Simulation summary

zinc-blende beryllium oxide, +0.8% (111) biaxial strain
functional: PBE0@PBE
calculated energy band gap: 9.29 eV
lab value: unstrained BeO (P63mc): band gap 10.6 eV

ordered Mg0.5Zn0.5O (R-3m)
functional: LAK
calculated energy band gap: 3.64 eV
lab value: Mg0.5Zn0.5O (alloy, P63mc): band gap 4.5 eV (film)

clinoenstatite (magnesium metasilicate) (P21/c), +1.12% shear deformation between [010] and [001]
functional: HSE06@PBE
calculated energy band gap: 6.50 eV
lab value: unstrained MgSiO3 (enstatite, Pbca): band gap 8.8 eV (300 K, normal-incidence specular reflectance)

lanthanum niobium oxide (La3NbO7) (Cmcm)
functional: HSE06@PBE
calculated energy band gap: 4.82 eV
lab value: La3NbO7 (phase not stated): band gap 3.9 eV (powder)

rhombohedral barium titanate, +2% (0001) biaxial strain
functional: PBE0
calculated energy band gap: 4.84 eV
lab value: unstrained BaTiO3 (tetragonal, P4mm): band gap 3.3 eV

lead aluminum sulfide (PbAl2S4) (Cccm), +1% (001) biaxial strain
functional: GGA-PBEsol
calculated energy band gap: 2.57 eV

ordered GeS0.25Se0.75 (Cm)
functional: HSE06@PBE
calculated energy band gap: 1.43 eV
lab value: GeS0.25Se0.75 (alloy, Pnma): band gap 1.27 eV (nanostructure, diffuse reflectance)

ordered Ga0.5Al0.5As (P3m1)
functional: GW (G0W0 from LDA)
calculated energy band gap: 1.03 eV

InAl5N6 (P31m)
functional: r²SCAN
calculated energy band gap: 3.64 eV

SnHfSiO6 (P2), +2% biaxial strain in the (001) plane, other dimensions held
functional: GGA-PBE
calculated energy band gap: 3.15 eV

ordered In0.5GaAl0.5Se3 (Cm)
functional: HSE06@PBE
calculated energy band gap: 1.32 eV

Zr3Se2S4 (P-1), +1% biaxial strain in the (001) plane, other dimensions held
functional: HSE06@PBE
calculated energy band gap: 1.69 eV

willemite-II silicon nitride (I-43d), +1% uniaxial strain parallel to [111]
functional: r²SCAN
calculated energy band gap: 4.68 eV
lab value: unstrained Si3N4 (Fd-3m): band gap 5.05 eV

sodium lithium scandium fluoride (Na2LiScF6) (Fm-3m)
functional: r²SCAN
calculated energy band gap: 7.10 eV

CdHgZnSe3 (Cm), on the lattice of CdHgZnS3
functional: HSE06@PBE
calculated energy band gap: 1.32 eV

cadmium hafnium tin oxide (Cd3Hf2SnO9) (P3m1), at the lattice parameters of Pb3Hf2SnO9
functional: HSE06@PBE
calculated energy band gap: 1.63 eV